Task: estimate the GGA-PBEsol result for Tl$_3$In$_2$Cl$_2$Br$_3$ (#8) (remark: doubtful: the cell and its end members may not have kept one structure).
Answer: energy of mixing from Tl5Cl2Br3 and In5Cl2Br3 in the C2/m structure 0.231 meV/atom

Task: estimate the HSE06 hybrid DFT result for SrSnS3 (C2/m).
Answer: volume 24.7 Å³ per atom

Task: estimate the HSE06 hybrid DFT result for VSe (P63/mmc) (+1% uniaxial strain along [0001]) (remark: not the ground state).
Answer: lowest optical phonon at the zone centre (negative if imaginary) 155.5 cm⁻¹

Q: What does r2SCAN meta-GGA give for ScMnPb (P63/mmc)?
A: The Poisson's ratio (Hill average) is 0.266, the longitudinal speed of sound in a polycrystal is 3.751 km/s, the transverse speed of sound in a polycrystal is 2.119 km/s and the elastic Debye temperature is 255.4 K.

Task: estimate the MACE-MPA-0+D3(BJ) (machine-learned potential) result for magnesium metastannate (#11) ((001)-plane biaxial strain: +3%, cell clamped out of plane) (remark: without LO-TO splitting).
Answer: top optical phonon 663 cm⁻¹

Q: What does PET-MAD-S 1.6 (machine-learned potential) give for KVBrCl$_5$ (#44)?
A: The energy of formation is -1.44 eV per atom.

Q: What does r2SCAN meta-GGA give for B6O (R-3m) (at 4 GPa)?
A: The lattice constant a is 5.352 Å, the lattice constant c is 12.19 Å, the density is 2.664 g/cm³, the mean distance to the nearest neighbour is 1.568 Å, the shortest distance from O to its first shell of neighbours is 1.484 Å and the longest distance from O to its first shell of neighbours is 1.484 Å.
In experiments on B6O (B4C type, R-3m) at ambient pressure, the density is 2.64 g/cm³ (powder). In experiments on B6O (R-3m) at ambient pressure, a = 5.367, c = 12.325 Å.

Q: What does DFT-LDA give for tetragonal zirconium(IV) oxide (-1% uniaxial deformation along [001])?
A: The volume is 10.7 Å³ per atom.
As measured, unstrained ZrO2 (P42/nmc) has a volume of 11.16 Å³/atom (diffraction).

Task: estimate the GGA-PBEsol result for CaPbMo$_2$O$_8$ (#82).
Answer: mean electron mass 2.03 electron masses

Task: estimate the PBEsol+D3(BJ)-ATM result for GaAlBAs$_3$ (#44).
Answer: hole mass (harmonic mean over directions) 0.183 m_e, shear modulus (Hill average) 52.81 GPa, Young's modulus (Hill average) 132.4 GPa, Poisson's ratio (Hill average) 0.254 and Vickers hardness (empirical estimate) 7.974 GPa

Task: estimate the r2SCAN meta-GGA result for K4OBrI (I4mm).
Answer: volume 33.0 Å³ per atom

Q: What does SG4 give for PdAlTe$_4$ (#2)?
A: The density of states within about 0.4 eV of the Fermi level is 0.455 states/eV per atom.

Task: estimate the rSCAN result for PdCu (R-3m).
Answer: density of states within about 0.4 eV of the Fermi level 1.022 states/eV per atom

Task: estimate the LDA+SOC result for MoNi$_3$ (#166).
Answer: net moment 0.22 μB per atom

Q: What does GGA-PBEsol give for CaRh$_2$C$_2$ (#70)?
A: The density of states within about 0.2 eV of the Fermi level is 0.448 states/eV per atom, the shear modulus (Hill average) is 45.93 GPa, the Young's modulus (Hill average) is 127.4 GPa, the Poisson's ratio (Hill average) is 0.386, the longitudinal speed of sound in a polycrystal is 6.081 km/s and the transverse speed of sound in a polycrystal is 2.616 km/s.

Task: estimate the GGA-PBEsol result for GePb$_3$C$_3$Sn (#160).
Answer: volume 20.5 Å³ per atom